* Al₃As₂Sb (No. 156), under biaxial strain of +1% in the (10-10) plane: DFT-r2SCAN volume 25.3 A^3/atom
* Ga4ScAlN6 (Cm), -1.2% uniaxial strain along [001]: DFT-PBE volume 12.0 A^3/atom
* Li₆NBr₃ (No. 225): DFT (LDA) volume 16.6 A^3/atom; vs expt.: volume = 17.59 Å³/atom (diffraction)
* CaMnF4 (I4/mcm): DFT-PBEsol volume 12.6 A^3/atom
* SnTiSr₂O₆ (No. 123): rVV10 volume 13.1 A^3/atom
* CrB-type SrSi (Cmcm): PET-MAD-S 1.6 (machine-learned potential) volume 27.7 A^3/atom; vs expt.: volume = 27.64 Å³/atom (diffraction)
* NbNO (No. 109): SevenNet-l3i5+D3(BJ) (machine-learned potential) volume 13.4 A^3/atom; vs expt.: NbNO (P21/c): volume = 10.65 Å³/atom (diffraction)
* VTlRb₂O₄ (No. 11): PBE+U volume 21.6 A^3/atom
* Pt2NiCu9 (P4/mmm): DFT-PBEsol volume 11.9 A^3/atom
* ZnS (P63mc), +1% biaxial strain in the (0001) plane: SevenNet-l3i5 (machine-learned potential) volume 20.5 A^3/atom; vs expt.: unstrained ZnS (8-layer polytype, P63mc): volume = 19.71 Å³/atom (diffraction)
* Al₃InPAs₃ (No. 8): MACE-MPA-0 (machine-learned potential) volume 24.0 A^3/atom
* ZnSiN2 (P3m1): PBE+D3(BJ) volume 10.5 A^3/atom
* Pb₂Hf₂Ca (No. 129): MACE-MPA-0 (machine-learned potential) volume 28.4 A^3/atom
* B₂NP (No. 187): DFT (LDA) volume 11.8 A^3/atom
* TaPtSe4 (C2/m), at 2 GPa: PBE+D3(BJ) volume 20.7 A^3/atom
* Pt₄GeSi (No. 12): DFT-PBE volume 16.5 A^3/atom
* Ga₄Ta₂ScYAs₄ (No. 21), ε_[100] = +2%, uniaxial: DFT-PBEsol volume 17.4 A^3/atom
* Al₃AsSb₂ (No. 119): PET-OMat-S (machine-learned potential) volume 27.9 A^3/atom
* tetragonal lead titanate, under biaxial strain of -2% in the (001) plane: DFT-r2SCAN volume 13.4 A^3/atom; vs expt.: unstrained PbTiO3 (P4mm): volume = 12.63 Å³/atom (diffraction)
* ZrHfS₂TeSe (No. 6), under biaxial strain of -3.6% in the (001) plane: CHGNet 0.3.0+D3(BJ) (machine-learned potential) volume 23.5 A^3/atom
* Al₂PtTa (No. 26), ε_[001] = +1%, uniaxial: DFT-PBEsol volume 15.7 A^3/atom
* CoPtGeSi (No. 6), under biaxial strain of +1.5% in the (100) plane: PET-OMAD-S (machine-learned potential) volume 13.9 A^3/atom
* NiO (Fm-3m), +2.4% biaxial strain in the (001) plane: DFT-PBE (remark: not the ground state; doubtful) volume 9.3 A^3/atom; vs expt.: unstrained NiO (Fm-3m): volume = 9.11 Å³/atom (diffraction)
* TiHfPb₂O₆ (No. 99), input geometry with Cm symmetry: DFT-PBE volume 13.9 A^3/atom
* NaAgO2 (C2/m): DFT-PBEsol volume 13.0 A^3/atom
* MoFe4BSi (Cmc21): DFT-PBE volume 11.1 A^3/atom
* Ga3AlAs4 (P3m1), at 2 GPa: DFT-PBE volume 23.2 A^3/atom
* Ni₃IrGe₂Si₂ (No. 6), under biaxial strain of +1.5% in the (100) plane: DFT-PBEsol volume 13.3 A^3/atom
* CuTi (No. 187): AM05 volume 13.7 A^3/atom; vs expt.: CuTi (P4/mmm): volume = 14.08 Å³/atom (diffraction)
* AlGaSc₂O₆ (No. 187), ε_[1-100] = -1.5%, uniaxial: SevenNet-l3i5 (machine-learned potential) volume 10.9 A^3/atom
* WTaS₂Se₂ (No. 156), ε_[11-20] = -1.5%, uniaxial: PBE+D3(BJ) volume 19.1 A^3/atom
* AlW₃ (No. 223): DFT-PBEsol volume 15.2 A^3/atom